DFT results

| Formula | Space group | Case | measured | Functional | K0 [GPa] |
|---|---|---|---|---|---|
| rock-salt SrTe | - | at 1 GPa | SrTe (Fm-3m) at ambient pressure: bulk modulus 39.5 GPa (powder) | PBEsol | 40 |
| HfTiN2 | R3m, #160 | - | - | PET-OMat-S (machine-learned potential) | 189 |
| InScN2 | P3m1, #156 | - | - | PBE | 130 |
| WGeSi | I4mm, #107 | - | - | PBEsol | 211 |
| AgCuGa | P3m1 | - | - | r2SCAN | 106 |
| TiHfCO | P4/mmm, #123 | - | - | SevenNet-0 (machine-learned potential) | 238 |
| CuIr | P4/mmm, #123 | - | - | PBEsol | 260 |
| AlB2-type TiB2 | P6/mmm, #191 | - | bulk modulus 260 GPa (powder, high-pressure X-ray diffraction) | PBE | 253 |
| C54 TiSi2 | Fddd, #70 | at 4 GPa | TiSi2 (Fddd) at ambient pressure: bulk modulus 148.9 GPa (single crystal, Hill average of Nakamura's measured elastic constants) | PBEsol | 170 |
| YPtAs | F-43m, #216 | - | - | PBEsol | 114 |
| TiHfC2 | I4_1/amd, #141 | - | - | PBEsol | 253 |
| VTaNb2C4 | I-4m2, #119 | - | - | PBEsol | 324 |
| Ba3Sr5 | I4/mmm | - | - | PET-OMAD-S (machine-learned potential) | 10 |
| NiCuAl | P3m1, #156 | - | - | r2SCAN | 152 |
| Lu | P6_3/mmc, #194 | at 0.5 GPa | Lu (P63/mmc) at ambient pressure: bulk modulus 47.6 GPa (CRC handbook value) | PBEsol | 53 |
| β1-PdZn | - | - | - | PBEsol | 168 |